Computed values

- KNd2CuSe4 (Cmcm, No. 63): GGA-PBE (remark: 4f moments left out) magnetic moment 0.00 μB/atom
- LaLuIrO6 (P312, No. 149): r²SCAN theoretical least direct gap 0.83 eV
- half-Heusler TbPtSb: GGA-PBE density 10.83 g/cm³, energy above competing phases -157 meV/atom, states at Fermi level 0.00 per eV per atom
- CdGeO3 ilmenite (R-3): r2SCANh volume 11.2 Å³/atom [expt.: CdGeO3 (C2/c): volume 13.41 Å³/atom (diffraction)]